Crystal & Space group & expt. & Functional & Remark & Result \\
\hline
tetragonal Mg$_{2}$Rh$_{5}$BeB$_{2}$ & P4/mbm & - & DFT (r2SCAN) & - & cell volume per atom 12 Å³ per atom \\
tetragonal Fe$_{3}$Co$_{4}$Ga & P4/mmm & - & DFT-PBEsol & - & volumetric mass density 8.84 g/cm^3; energy relative to the most stable decomposition products 8 meV/atom; DOS at E$_{F}$ 0.50 per eV per atom \\
CaF2-type PtGa$_{2}$ & - & - & the relaxation of a second structure type (r2SCAN) & - & theoretical Kohn–Sham gap change on transformation to the rutile phase 0.00 eV; ΔV/V$_{initial}$ (initial phase → rutile phase) 18.2 % \\
tetragonal Ba$_{3}$VO$_{5}$ & I4/mcm & - & r2SCAN+U & the magnetic order is undecided & largest atom-resolved magnetic moment 0.71 μ_B; J$_{s}$ 0.00 T; ferromagnetic stabilization energy relative to the lowest competing magnetic order -0.1 meV per magnetic atom \\
monoclinic FeTi$_{2}$O$_{2}$(PO$_{4}$)$_{2}$ & P2$_{1}$/c & - & r2SCAN+U & the magnetic order is undecided & largest atom-resolved magnetic moment 3.49 μ_B; J$_{s}$ 0.27 T; ferromagnetic stabilization energy relative to the lowest competing magnetic order 0.0 meV per magnetic atom \\
double perovskite Sr$_{2}$YOsO$_{6}$ & - & - & DFT (r2SCAN) & - & formation enthalpy -2.8 eV/atom \\
C49 HfSi$_{2}$ & Cmcm & - & derived from our DFT code (r2SCAN) and from the RPA on formation and cohesion (on r2SCAN's orbitals) & - & absolute difference between the RPA and DFT formation energies 0.082 eV/atom \\
tetragonal FeCrTeO$_{6}$ & P4$_{2}$nm & - & r2SCAN+U & - & magnetic moment 0.2 μB per atom \\
chalcopyrite MgSiP$_{2}$ & I$\bar{4}$2d & - & the RPA on formation and cohesion (on r2SCAN's orbitals) & - & cohesive energy E$_{coh}$ from ACFDT-RPA 3.67 eV/atom; formation energy E$_{f}$ at the RPA level -0.54 eV/atom \\
tetragonal Mn$_{2}$CoB$_{2}$ & P4/mbm & - & DFT (r2SCAN) & - & shear modulus of elasticity 160 GPa; elastic modulus (E) 387 GPa \\
orthorhombic Co$_{5}$B$_{16}$ & Pmma & - & DFT (r2SCAN) & - & cell volume per atom 7 Å³ per atom \\
Ruddlesden–Popper Ba$_{3}$Sn$_{2}$O$_{7}$ & - & - & DFT (r2SCAN) & - & bulk modulus K 125 GPa \\
rhombohedral KYTe$_{2}$ & R$\bar{3}$m & - & hybrid DFT (HSE06) & - & theoretical direct gap E$_{g}$^dir 3.02 eV \\
ZnIn2SnP4 & I-4 & - & r2SCAN, without spin-orbit coupling, over all directions & - & CBM effective mass 0.10 m_0 \\
rock-salt NaH & - & density = 1.363 g/cm³ (rock-salt), cohesive energy = 91.8 kcal/mol (298 K) & r2SCAN+rVV10 & - & volumetric mass density 1.46 g/cm^3; energy relative to the most stable decomposition products -298 meV/atom; cohesive energy of the solid 2.03 eV/atom \\
tetragonal Mn$_{4}$Fe$_{2}$Ga$_{3}$ & I4/mmm & - & DFT (r2SCAN) & - & volumetric mass density 7.32 g/cm^3; energy relative to the most stable decomposition products 78 meV/atom; cohesive energy of the solid 3.52 eV/atom; DOS at E$_{F}$ 0.69 per eV per atom \\
tetragonal Zn$_{2}$SiSe$_{4}$ & I$\bar{4}$ & - & the RPA on the bulk modulus (on r2SCAN's orbitals) & - & RPA bulk modulus 46.4 GPa \\
monoclinic Sr(H$_{2}$PO$_{2}$)$_{2}$ & C2/c & - & r2SCAN+rVV10 & - & magnetic moment 0.0 μB per atom \\
cubic TlUO$_{3}$ & Pm$\bar{3}$m & - & DFT (r2SCAN) & - & volumetric mass density 10.04 g/cm^3; energy relative to the most stable decomposition products -59 meV/atom; cohesive energy of the solid 5.98 eV/atom \\
rhombohedral Y$_{3}$InO$_{6}$ & R$\bar{3}$ & Y1.5In0.5O3 (alloy, Ia-3): band gap = 4.7 eV (film, UV-vis transmission) & hybrid DFT (HSE06) & - & theoretical direct gap E$_{g}$^dir 5.37 eV \\
xenotime YPO$_{4}$ & - & - & G₀W₀@r2SCAN (with r2SCAN's spin-orbit coupling added) & - & theoretical minimum direct band gap (G0W0+SOC) 9.29 eV; smallest vertical gap minus band gap by single-shot GW including spin-orbit effects 0.04 eV \\
orthorhombic Y$_{2}$SeS$_{2}$ & Pnma & - & DFT (r2SCAN) & - & shear modulus of elasticity 39 GPa; elastic modulus (E) 100 GPa \\
CaCd2P2 & P-3m1 & band gap = 1.58 eV (powder, photoluminescence) & hybrid DFT (HSE06) & - & theoretical direct gap E$_{g}$^dir 1.60 eV \\
Ba8Mn8O23 & Cm & - & r2SCAN+U & - & bulk modulus K 100 GPa \\
hexagonal ZrAgZn & P6$_{3}$/mmc & - & derived from VASP (r2SCAN) and from the RPA on the volume (on r2SCAN's orbitals) & - & relative shrinkage in the random-phase approximation (RPA) 0.8 % \\
rock-salt BaO & Fm-3m & density = 5.992 g/cm³, cohesive energy = 984 kJ/mol, or 5.1 eV per atom (heats of formation) & DFT (r2SCAN) & - & volumetric mass density 5.97 g/cm^3; energy relative to the most stable decomposition products -514 meV/atom; cohesive energy of the solid 5.19 eV/atom \\
monoclinic Ca$_{4}$Co$_{2}$NiC$_{5}$ & C2/m & - & DFT (r2SCAN) & - & formation enthalpy -0.1 eV/atom \\
rhombohedral Li$_{4}$BaAs$_{2}$ & R$\bar{3}$m & - & r2SCAN+rVV10 & - & volumetric mass density 3.65 g/cm^3; energy relative to the most stable decomposition products -13 meV/atom; cohesive energy of the solid 3.11 eV/atom \\
tetragonal NaMgAs & P4/nmm & - & the RPA on a reaction (on r2SCAN's orbitals) & - & energy released by reactive uptake of O$_{2}$ in the random-phase approximation 9.52 eV per molecule \\
alpha-LaB$_{3}$O$_{6}$ (10$\bar{1}$) & - & - & DFT (r2SCAN) & - & γ$_{surf}$ 0.5 J/m^2 \\
orthorhombic MnFeP$_{2}$ & Pmc2$_{1}$ & - & DFT (r2SCAN) & - & mean discharge potential against lithium with a lower cut-off of 0.05 V 0.73 V; gravimetric Li capacity (0.05 V lower cut-off) 931 mAh/g; volume expansion on discharge to 0.05 V vs. Li metal 204 % \\
tetragonal Li$_{2}$BaP$_{2}$ & I4/mmm & - & hybrid DFT (HSE06) & - & theoretical E$_{g}$ 0.8 eV \\